First-principles data

| Crystal | Symmetry | System | Method | Remark | Result | expt. |
|---|---|---|---|---|---|---|
| Al2AsPSe6Te2 | P1 | fixed Ga2AsPSe6Te2 cell | HLE16 | - | calculated direct gap Eg,dir 0.864 eV | - |
| ZnRuNbHf | I4/mmm | - | HSE | - | mean density of states in a window of roughly ±0.2 eV centred on EF 0.459 states/eV per atom | - |
| BaCaBeSb2 | Cmc21 | - | AM05 | doubtful: the gap is so narrow that the bands may be crossed or inverted | calculated bandgap 0.07 eV | - |
| TaZrHf2Se2Te6 | P1 | - | r2SCAN+D3(BJ) | - | ΔEf -0.96 eV atom⁻¹ | - |
| Na2YAgI5Br | P1 | - | r²SCAN | doubtful | electron band mass 1.33 m_0 | - |
| Ni4RhFe | Amm2 | - | r²SCAN | - | net magnetization 1.14 μB per atom | - |
| TiWGeSi3 | P4/mmm | - | HSE | - | mean density of states in a window of roughly ±0.4 eV centred on EF 0.258 states/eV per atom | - |
| Heusler ZnNi2Ge | - | - | r²SCAN | - | intrinsic resistivity at 300 K 14.8 μΩ cm | - |
| ZnSiN2 | R3m | - | PET-OMat-S (machine-learned potential) | - | ΔEf -0.53 eV atom⁻¹ | - |
| Cu4Ti3 | I4/mmm | [001] axis strained uniaxially by -0.5% | HSE | - | calculated bandgap 0.00 eV | - |
| theta-CuAl2 | I4/mcm | - | HSE | - | atomic volume 14.8 A^3/atom | volume = 14.96 Å³/atom (diffraction) |
| ScK2RbCl6 | R-3 | - | GGA-PBEsol | - | atomic volume 31.4 A^3/atom | - |
| Mg5Se2Te3 | I-4m2 | - | r²SCAN | - | static dielectric constant 7.2 | - |
| InSc2N3 | Immm | biaxially strained by +0.8% in the (010) plane | PET-MAD-S 1.6 (machine-learned potential) | - | strain energy per atom 1.764 meV per atom; mean biaxial stress (tension positive) 2.882 GPa | - |
| Hg2Mg2SeTe3 | P-4m2 | - | LDA | - | calculated bandgap 0.45 eV | - |
| Cd2SrBa2 | P-3m1 | - | HSE | - | lowest zone-center optical phonon frequency (negative if imaginary) 52.24 1/cm | - |
| InCdSc2 | Fm-3m | - | r²SCAN | - | ΔEf -0.46 eV atom⁻¹ | - |
| Mn2ZrO6 | P-31m | fixed TiMn2O6 cell | GGA-PBEsol | without LO-TO splitting | highest phonon wavenumber at q = 0 (without LO–TO splitting) 848 1/cm | - |
| HgCd3Sb4As3P | R3m | - | HSE | - | calculated bandgap 0.00 eV | - |
| Al4Ni5Ti | P4/mmm | - | r²SCAN | - | calculated density 6.186 g cm⁻³; average nearest-neighbor distance 2.488 angstrom; lattice parameter a 2.866 angstrom; lattice constant c 14.68 angstrom; avg. NN distance at the Ti site (14 neighbors) 2.735 angstrom | - |
| Pb2O3 | P21/c | - | r²SCAN | - | static dielectric constant 26.0 | static permittivity = 15 (powder, 300 K, dielectric measurement) |
| In7N3Sb4 | R3 | - | r²SCAN | - | lattice parameter a 10.87 angstrom; lattice constant c 10.12 angstrom; calculated density 6.410 g cm⁻³; average nearest-neighbor distance 2.417 angstrom; shortest bond length from Sb to its first coordination sphere 2.769 angstrom; maximum first-shell Sb–neighbour separation r_max 2.871 angstrom | - |
| V5Si | Cmmm | - | r²SCAN | - | mean density of states in a window of roughly ±0.2 eV centred on EF 0.839 states/eV per atom | - |
| AuPtNb2 | P4/mmm | - | r2SCAN-L | - | atomic volume 17.0 A^3/atom | - |
| LiNbO3-type TiZnO3 | - | uniaxial strain ∥ [0001]: -4.5%, transverse dimensions constant | GGA-PBEsol | without LO-TO splitting | highest phonon wavenumber at q = 0 (without LO–TO splitting) 798 1/cm | - |
| TlCdAsSe | R3m | - | GGA-PBEsol | without LO-TO splitting | highest phonon wavenumber at q = 0 (without LO–TO splitting) 189 1/cm | - |
| NiTe | R-3m | uniaxial strain ∥ [1-100]: +2%, transverse dimensions constant | HSE06+D3(BJ) | without LO-TO splitting | highest phonon wavenumber at q = 0 (without LO–TO splitting) 252 1/cm | - |
| GeSn5C2 | Pmm2 | - | r²SCAN | without LO-TO splitting | highest phonon wavenumber at q = 0 (without LO–TO splitting) 648 1/cm | - |
| Ba2TaNO3 | Cmcm | - | GGA-PBEsol | - | atomic volume 16.0 A^3/atom | - |
| Ga5AlCo4Ir2 | I4/mmm | - | HSE | doubtful | atomic volume 12.7 A^3/atom | - |
| CdZn3S4 | P-43m | - | SevenNet-l3i5 (machine-learned potential) | - | mixing enthalpy with respect to F-43m ZnS and F-43m CdS 13.42 meV per atom | - |
| Al2BAs3 | P3m1 | +1% uniaxial strain along [0001] | GGA-PBEsol | - | strain energy per atom 1.040 meV per atom; longitudinal stress in uniaxial tension (+) or compression (−) 1.711 GPa | - |